## Hg<sub>3</sub>Zn<sub>2</sub>SeTe<sub>4</sub> in Cm, neutral V<sub>Zn</sub> center (next to 4 Te), 30 atoms per supercell, pure elements as reference
PET-MAD-S 1.6 (machine-learned potential) results
E<sub>f</sub>: 2.08 eV

## palladium in Fm-3m, (1 1 0) surface, t<sub>film</sub> = 12.5 Å
PBEsol results
density of states N(E) averaged over approximately E<sub>F</sub> ± 0.2 eV: 2.340 states/eV per atom

## rock salt lithium chloride in Fm-3m
PBE+D3(BJ) results
volume per atom: 16.1 Å³ per atom
measured: volume = 17.00 Å³/atom (diffraction)

## Ti2N2O in Cmc21
PBEsol+U results
average electron effective mass: 0.90 m_0

## Sn<sub>2</sub>S<sub>2</sub>SeTe in P3m1, Bi<sub>Sn</sub> center (next to 3 Se and 3 Te), (0001) biaxial strain ε<sub>∥</sub> = -0.75% (ordered-cell indexing), 25% Bi
PBE+D3(BJ) results
unit-cell parameter a: 3.764 angstrom
lattice parameter c: 12.46 angstrom
mean dopant–neighbour distance over the 6 closest atoms: 2.991 angstrom
volume change per atom: 2.081 %

## Ga2AlAsSb2 in Cm, neutral Ga vacancy (next to 1 As and 3 Sb), 36-atom cell, from the pure elements
PET-MAD-S 1.6 (machine-learned potential) results
E<sub>f</sub>: 2.64 eV

## FeB-type titanium monoboride, (0 0 1) surface, t<sub>film</sub> = 6.7 Å
LDA results
E<sub>surf</sub>: 3.56 J/m^2

## GaAlNAs in R3m, (11-20) surface, t<sub>film</sub> = 3.5 Å
PW91 results
remark: doubtful: it includes the strain energy of another functional's geometry
E<sub>surf</sub>: 0.12 J/m^2

## W2CrMoO12 in Cm
CHGNet 0.3.0 (machine-learned potential) results
remark: doubtful: it includes the strain energy of another functional's geometry
mixing energy relative to WMoO<sub>6</sub> and WCrO<sub>6</sub> in the Pm structure: -10.53 meV per atom

## lutetium orthoaluminate in R3c
r2SCAN results
volume per atom: 10.0 Å³ per atom

## β-Si3N4 in P63/m
GLLB-SC results
calculated band gap E<sub>g</sub>: 7.34 eV
measured: Si3N4 (amorphous): band gap = 5.0 eV (stoichiometric)

## Ti4Ta2HfVSi8 in Cmmm
PET-OMat-S (machine-learned potential) results
Voigt–Reuss–Hill shear modulus: 55.65 GPa
E<sub>VRH</sub>: 147.6 GPa
highest Γ-point phonon frequency of the simulation cell: 389.6 cm^-1
mixing energy relative to Ti<sub>2</sub>TaVSi<sub>4</sub> and Ti<sub>2</sub>TaHfSi<sub>4</sub> in the Pmmm structure: 4.511 meV per atom

## scandium sesquitelluride in R-3m, sheet, 3-layer
PBE+D3(BJ) results
remark: doubtful: the gap is so narrow that the bands may be inverted
average electron effective mass: 0.45 m_0

## RbNaTiF6 in F-43m, (110) surface, 9.0 Å film
HSE06 results
ionization potential (IP): 9.97 eV

## caesium chloride, (110) film, ≈8 Å thick, Cs → Rb substitution at the outermost Cs sites
LDA results
ionization potential (IP): 5.83 eV

## NiCuIn in P3m1, (11-20) surface, t<sub>film</sub> = 8.7 Å
PBE results
density of states N(E) averaged over approximately E<sub>F</sub> ± 0.2 eV: 0.590 states/eV per atom

## tetragonal silicon(IV) sulfide, neutral V<sub>S</sub> center, 24-atom supercell, Si-rich conditions
PBE results
E<sub>f</sub>: 1.24 eV

## In<sub>2</sub>PAs in P-4m2, neutral V<sub>As</sub> center, 32-site supercell
HSE06 results
largest atomic spin magnetic moment: 0.054 μ_B

## rubidium graphite in P6/mmm, (10-10) surface, t<sub>film</sub> = 4.3 Å
LDA results
density of states N(E) averaged over approximately E<sub>F</sub> ± 0.2 eV: 0.197 states/eV per atom

## W<sub>2</sub>MoSi<sub>6</sub> in C222, (0 0 1) surface, t<sub>film</sub> = 6.6 Å
LDA results
remark: doubtful: it includes the strain energy of another functional's geometry
E<sub>surf</sub>: 2.42 J/m^2

## YSc<sub>2</sub>N<sub>3</sub> in P-3m1, (10-10) surface, t<sub>film</sub> = 8.5 Å
PET-MAD-S 1.6 (machine-learned potential) results
E<sub>surf</sub>: 3.13 J/m^2

## SiGe in R-3m, (11-20) surface, 7.9 Å layer with hydrogen surface passivation
PBEsol results
surface energy referenced to the bulk and molecular H<sub>2</sub>: 0.249 J/m^2

## Co4HfZrSi4 in C2/m, (010) surface, 5.5 Å film
PBEsol results
calculated band gap E<sub>g</sub>: 0.00 eV

## K4Na2Al2As3P in Cm
PBE results
density: 2.583 g/cm^3
mean nearest-neighbour (NN) spacing: 2.849 angstrom
unit-cell parameter a: 16.47 angstrom
b-axis lattice constant: 6.471 angstrom
lattice parameter c: 6.776 angstrom
conventional unit cell angle β: 114.2 degrees

## AlWMo in I4mm, (100) surface, 4.8 Å film
PBEsol results
E<sub>surf</sub>: 3.14 J/m^2

## TaNbP<sub>2</sub> in Imm2, (1 0 0) surface, t<sub>film</sub> = 8.3 Å
PBEsol results
work function: 4.70 eV

## Na<sub>2</sub>MgSn in P6<sub>3</sub>/mmc, (10-10) surface, t<sub>film</sub> = 8.7 Å
PBEsol results
E<sub>surf</sub>: 0.70 J/m^2

## monoclinic WMo2ReS8 in Pm, 2D sheet, 1 layer thick
LDA results
work function: 4.29 eV

## NiP2, (001) film, about 14 Å thick, with Se for the outermost P
r2SCAN results
work function: 4.85 eV

## Al<sub>3</sub>InP<sub>2</sub>As<sub>2</sub> in Fmm2
SevenNet-l3i5 (machine-learned potential) results
E<sub>f</sub>: -0.49 eV/atom

## Al<sub>3</sub>P<sub>2</sub>As in Cm
PBE+D3(BJ)+SOC results
remark: doubtful: it includes the strain energy of another functional's geometry
E<sub>f</sub>: -0.51 eV/atom

## silver tin diselenide in R-3m, neutral V<sub>Se</sub> center, 28-site supercell
PBEsol results
density of states N(E) averaged over approximately E<sub>F</sub> ± 0.4 eV: 0.320 states/eV per atom